| compound | space group | case | measured | method | remark | result |
|---|---|---|---|---|---|---|
| sodium trithiophosphate | R3m, No. 160 | - | - | DFT (r2SCAN) | - | total magnetic moment per atom 0.00 μ_B/atom |
| BaAs4O6Te | P6/mmm | - | - | r²SCAN+rVV10 | - | total magnetic moment per atom 0.00 μ_B/atom |
| Cs2NiF6 | Fm-3m | - | - | DD-r²SCANH with spin-orbit coupling | - | offset of the lowest direct gap above the band gap computed with DD-r²SCANH 0.02 eV |
| corundum-type Mg4Nb2O9 | - | Vac_O^× | - | DFT (r2SCAN) | - | vacancy-induced change in total magnetic moment 0.00 Bohr magnetons |
| strontium scandium rhodium oxide (Sr3ScRhO6) | R-3c, No. 167 | - | - | DFT (r2SCAN) | - | formation energy from the elements -2.85 eV/atom |
| Th-Au compound Th2Au | I4/mcm, No. 140 | - | volume = 27.79 Å³/atom (diffraction) | DFT (PBE) | - | cell volume per atom 28.1 Å³/atom |
| ZnTe with 3% MgTe, doped with 10^18.3 cm⁻³ Li, grown at 500 °C with anion share 0.55 and 10^0 bar of hydrogen, annealed at 450 °C | - | - | - | Our DFT code (r²SCAN) | - | supersaturation Δμ -0.236 eV |
| Ba-Ag-Al compound BaAg2Al2 | I4/mmm, No. 139 | - | - | DFT (PBE) | - | total magnetic moment per atom 0.00 μ_B/atom |
| Li2MgGeO4 | P21/c | - | - | a hybrid's calculation of manganese's light (HSE06 ΔSCF on r²SCAN+U's structure, scaled to measurement) | - | Mn²⁺ emission energy 2.27 eV |
| nickel zirconium antimonide (Ni2ZrSb) | Fm-3m, No. 225 | (111) surface, without spin polarization | - | DFT (PBE) | - | E_vac − EF 4.63 eV |
| ZrOSe | Pnma | - | - | the learned potential PET-MAD, at its own relaxed structure and not DFT's | - | MLIP-relaxed volume 16.74 Å³/atom; E_f (MLIP energies, MLIP-relaxed geometries) -2.556 eV/atom; MLIP energy above competing phases (MLIP-relaxed structures) 110 meV/atom |
| thorium ruthenium boride (ThRu3B2) | P6/mmm, No. 191 | (20-21) surface | - | DFT (r2SCAN) | - | specific surface energy 2.14 J/m2 |
| Hg7In2Te10 | P-4m2 | - | - | DFT (PBE) | - | calculated bandgap 0.00 eV |
| SrAg2Ge2 | I4/mmm | - | volume = 21.49 Å³/atom (diffraction) | DFT (PBE) | - | cell volume per atom 22.1 Å³/atom |
| ThPt3B2 | P6/mmm | - | - | r²SCAN+rVV10 | - | density ρ 15.94 g/cc; atomization energy per atom 6.74 eV/atom; DOS at EF 0.766 per eV per atom |
| Nd8CdS9F8 | I4/mmm, No. 139 | (001) surface, a different cut | - | DFT (r2SCAN) | - | specific surface energy 0.59 J/m2 |
| Sr4TiTe2O12 | P4/m | - | - | DFT (r2SCAN) | - | cell volume per atom 13.1 Å³/atom |
| strontium yttrium protactinium oxide (Sr2YPaO6) | P2_1/c, No. 14 | - | - | DFT (r2SCAN) | - | total magnetic moment per atom 0.00 μ_B/atom |
| cesium rhodium bismuth antimonide (CsRh2BiSb) | I4mm, No. 107 | - | - | DFT (PBE) | - | formation energy from the elements -0.36 eV/atom |
| 4e15 cm-3 doped 2H-AlGaN2 of thickness 20 µm | - | - | - | Quantum ESPRESSO (PBE) | - | electrical breakdown voltage 3940 V; log10(J_tunnel) at VBR -5.96 A/cm²; electric field at αn = 10⁴ cm⁻¹ 4.31 MV/cm; impact ionisation threshold for holes 3.90 eV |
| Ag2CdSiS4 | I-42m, No. 121 | - | - | the study of doping limits (r²SCAN, against HSE06's band edges) | - | n-type doping limit (E_CBM − EF) 0.88 eV; p-type doping limit relative to the valence band maximum 0.31 eV |
| Ni3B12S8 | R-3m, No. 166 | - | - | hybrid DFT (HSE06) | - | calculated bandgap 1.14 eV |
| silver gold sulfide (Ag2Au3S5) | C2/m, No. 12 | - | - | hybrid DFT (HSE06) | - | calculated bandgap 0.83 eV |
| copper(I) perrhenate | P2/c, No. 13 | - | - | r²SCAN+rVV10 | - | total magnetic moment per atom 0.00 μ_B/atom |
| GaAs: GaAs with 3 As removed, in charge state −1, structure c16559 | - | - | - | DFT (r2SCAN) | - | E − E_start -0.47 eV |
| WSiO5 | P321, No. 150 | - | - | hybrid DFT (HSE06) | - | calculated bandgap 3.68 eV |
| mercury titanium telluride (HgTiTe2) | P6_3/mmc, No. 194 | (0001) surface | - | DFT (r2SCAN) | - | specific surface energy 0.09 J/m2 |
| Ge:Ga ([Ga] = 10^19.63 cm⁻³) grown at 600 °C | - | - | - | Our DFT code (r²SCAN) | an upper limit | log₁₀ of the concentration of compensating charges in cm⁻³ 12 |
| calcium nickel manganese oxide (Ca2NiMnO6) | R-3, No. 148 | - | - | a learned potential, on a structure that the potential relaxed and DFT didn't | - | mean atomic volume of the structure optimised with a machine-learned potential and not with DFT 10.14 Å³/atom; MLIP formation energy (MLIP-relaxed structure, no DFT relaxation) -2.146 eV/atom; machine-learned force field energy above the hull of competing phases (MLFF-optimised geometry, not optimised by DFT) 80 meV/atom |
| LaAgTe2 | P3m1 | - | - | an optimally tuned hybrid (PBE-based) | - | tuned fraction of short-range exact exchange 34.5 %; spread of the Wannier function used for tuning 3.50 Å² |
| yttrium oxysulfate | C2/c, No. 15 | - | - | DFT (r2SCAN) | - | formation energy from the elements -2.95 eV/atom |
| BaInSiH | R3m | - | - | r²SCAN+rVV10 | - | formation energy from the elements -0.45 eV/atom |